## hexagonal Mn2GaN [#194]
r²SCAN results
maximum local magnetic moment: 3.04 μ_B
net magnetization: 0.00 T
unsigned degree of spin polarisation at E_F: 0.00 %
lowest energy among non-FM spin configurations, referenced to FM: -184 meV per magnetic atom

## Mn17Co10SnSi8 [I4/mmm]
r²SCAN results
maximum local magnetic moment: 3.52 μ_B
net magnetization: 0.81 T
unsigned degree of spin polarisation at E_F: 100 %

## La2Sm3Th3O12 [R3m]
r²SCAN0 results
remark: 4f moments left out; the magnetic order is undecided
maximum local magnetic moment: 0.26 μ_B
net magnetization: 0.04 T
lowest energy among non-FM spin configurations, referenced to FM: 0.0 meV per magnetic atom

## monoclinic RuNb2O7 [#12]
r²SCAN+rVV10 results
maximum local magnetic moment: 0.93 μ_B
net magnetization: 0.00 T
unsigned degree of spin polarisation at E_F: 0.00 %
lowest energy among non-FM spin configurations, referenced to FM: -82 meV per magnetic atom

## monoclinic LiSr3OsO6 [#15]
r²SCAN results
maximum local magnetic moment: 1.41 μ_B
net magnetization: 0.00 T
lowest energy among non-FM spin configurations, referenced to FM: -12 meV per magnetic atom

## orthorhombic BaMnZn2GeAs [#63]
r²SCAN results
maximum local magnetic moment: 3.94 μ_B
net magnetization: 0.00 T
unsigned degree of spin polarisation at E_F: 0.00 %
lowest energy among non-FM spin configurations, referenced to FM: -409 meV per magnetic atom

## orthorhombic Cu2Mg2O3 [#35]
r²SCAN results
maximum local magnetic moment: 0.58 μ_B
net magnetization: 0.02 T
unsigned degree of spin polarisation at E_F: 23 %
lowest energy among non-FM spin configurations, referenced to FM: -36 meV per magnetic atom

## monoclinic SrLaCrRuO6 [#4]
r²SCAN results
maximum local magnetic moment: 2.23 μ_B
net magnetization: 0.00 T
lowest energy among non-FM spin configurations, referenced to FM: -94 meV per magnetic atom

## orthorhombic Ni7O8 [#65]
r²SCAN+U results
maximum local magnetic moment: 1.66 μ_B
net magnetization: 0.00 T
lowest energy among non-FM spin configurations, referenced to FM: -81 meV per magnetic atom

## orthorhombic Ba2TaO5 [#71]
r²SCAN results
maximum local magnetic moment: 0.23 μ_B
net magnetization: 0.07 T
unsigned degree of spin polarisation at E_F: 100 %
lowest energy among non-FM spin configurations, referenced to FM: 4 meV per magnetic atom

## rhombohedral MgVN2 [#166]
GGA-PBEsol results
remark: the magnetic order is undecided
maximum local magnetic moment: 0.27 μ_B
net magnetization: 0.11 T
unsigned degree of spin polarisation at E_F: 32 %
lowest energy among non-FM spin configurations, referenced to FM: 1 meV per magnetic atom

## RbCeHgO3 [Pmmn]
r²SCAN results
remark: the magnetic order is undecided
maximum local magnetic moment: 0.10 μ_B
net magnetization: 0.00 T

## orthorhombic VSbP [#31]
r²SCAN+rVV10 results
maximum local magnetic moment: 1.56 μ_B
net magnetization: 0.35 T
unsigned degree of spin polarisation at E_F: 68 %
lowest energy among non-FM spin configurations, referenced to FM: 22 meV per magnetic atom

## trigonal MgCo8Ru3 [#164]
r²SCAN results
maximum local magnetic moment: 1.99 μ_B
net magnetization: 1.32 T
unsigned degree of spin polarisation at E_F: 41 %
lowest energy among non-FM spin configurations, referenced to FM: 24 meV per magnetic atom

## V2O3 [Ibca]
r²SCAN+U results
maximum local magnetic moment: 1.54 μ_B
net magnetization: 0.00 T
lowest energy among non-FM spin configurations, referenced to FM: -3 meV per magnetic atom
experiment: V2O3 (monoclinic, C2/c): ordered moment 1.2 μB (for V, low-temperature insulating phase)

## orthorhombic FeSi2P3 [#44]
GGA-PBEsol results
maximum local magnetic moment: 1.52 μ_B
net magnetization: 0.00 T
unsigned degree of spin polarisation at E_F: 0.00 %
lowest energy among non-FM spin configurations, referenced to FM: -66 meV per magnetic atom

## gamma′-Ni3Al [Pm-3m]
r²SCAN results
maximum local magnetic moment: 0.36 μ_B
net magnetization: 0.24 T
unsigned degree of spin polarisation at E_F: 60 %
lowest energy among non-FM spin configurations, referenced to FM: 27 meV per magnetic atom
experiment: ordered moment 0.075 μB (cubic Cu3Au type (L1_2), for Ni, magnetisation), net moment 0.0563 μB/atom (at a low temperature)

## monoclinic Sc2Mn5 [#5]
r²SCAN results
maximum local magnetic moment: 3.83 μ_B
net magnetization: 0.00 T
unsigned degree of spin polarisation at E_F: 0.00 %
lowest energy among non-FM spin configurations, referenced to FM: -224 meV per magnetic atom

## Th5Ir2H8O6 [I4/mmm]
r²SCAN+rVV10 results
remark: the magnetic order is undecided
maximum local magnetic moment: 0.04 μ_B
net magnetization: 0.03 T
unsigned degree of spin polarisation at E_F: 45 %

## monoclinic Mg2MnRuN4 [#8]
r²SCAN results
maximum local magnetic moment: 2.62 μ_B
net magnetization: 0.16 T
lowest energy among non-FM spin configurations, referenced to FM: -22 meV per magnetic atom

## rutile-type FeO2
r²SCAN results
maximum local magnetic moment: 2.93 μ_B
net magnetization: 0.00 T
lowest energy among non-FM spin configurations, referenced to FM: -198.3 meV per magnetic atom

## tetragonal MgFe4Al2Si [#123]
r²SCAN results
maximum local magnetic moment: 2.53 μ_B
net magnetization: 0.00 T
unsigned degree of spin polarisation at E_F: 0.00 %
lowest energy among non-FM spin configurations, referenced to FM: -112 meV per magnetic atom

## orthorhombic CeY2H6 [#71]
r²SCAN results
maximum local magnetic moment: 0.87 μ_B
net magnetization: 0.00 T
unsigned degree of spin polarisation at E_F: 0.00 %
lowest energy among non-FM spin configurations, referenced to FM: -5 meV per magnetic atom

## orthorhombic LaVMnB6 [#44]
r²SCAN results
maximum local magnetic moment: 2.34 μ_B
net magnetization: 0.35 T
unsigned degree of spin polarisation at E_F: 5 %
lowest energy among non-FM spin configurations, referenced to FM: 37 meV per magnetic atom

## monoclinic Cu4(SO4)Te [#14]
r²SCAN+rVV10 results
remark: the magnetic order is undecided
maximum local magnetic moment: 0.40 μ_B
net magnetization: 0.04 T
unsigned degree of spin polarisation at E_F: 66 %
lowest energy among non-FM spin configurations, referenced to FM: 0.0 meV per magnetic atom

## FeSnSe3 [Cccm]
r²SCAN+rVV10 results
maximum local magnetic moment: 3.20 μ_B
net magnetization: 0.00 T
unsigned degree of spin polarisation at E_F: 0.00 %
lowest energy among non-FM spin configurations, referenced to FM: -355 meV per magnetic atom

## tetragonal Nb2Fe [#139]
r²SCAN results
maximum local magnetic moment: 2.10 μ_B
net magnetization: 0.20 T
unsigned degree of spin polarisation at E_F: 21 %
lowest energy among non-FM spin configurations, referenced to FM: 62 meV per magnetic atom

## orthorhombic Sr5O3 [#59]
r²SCAN results
remark: the magnetic order is undecided
maximum local magnetic moment: 0.07 μ_B
net magnetization: 0.00 T
unsigned degree of spin polarisation at E_F: 3 %

## orthorhombic Ti2AuZnSb3 [#39]
r²SCAN+rVV10 results
maximum local magnetic moment: 0.54 μ_B
net magnetization: 0.00 T
unsigned degree of spin polarisation at E_F: 0.00 %

## orthorhombic YCo4Al [#66]
r²SCAN results
maximum local magnetic moment: 1.89 μ_B
net magnetization: 0.84 T
unsigned degree of spin polarisation at E_F: 29 %
lowest energy among non-FM spin configurations, referenced to FM: 77.8 meV per magnetic atom
experiment: YCo4Al (alloy, P6/mmm): ordered moment 1 μB (for Co, 2 K, powder neutron diffraction); YCo4Al (alloy, P6/mmm): saturation moment per atom 0.7 μB (4 K, magnetisation to 9 T)

## monoclinic MnSc2HfSe6 [#13]
r²SCAN+rVV10 results
maximum local magnetic moment: 4.34 μ_B
net magnetization: 0.00 T
lowest energy among non-FM spin configurations, referenced to FM: -13 meV per magnetic atom

## tetragonal Cs2CaMgMn2Bi4 [#132]
r²SCAN results
maximum local magnetic moment: 4.43 μ_B
net magnetization: 0.26 T
unsigned degree of spin polarisation at E_F: 96 %
lowest energy among non-FM spin configurations, referenced to FM: 35 meV per magnetic atom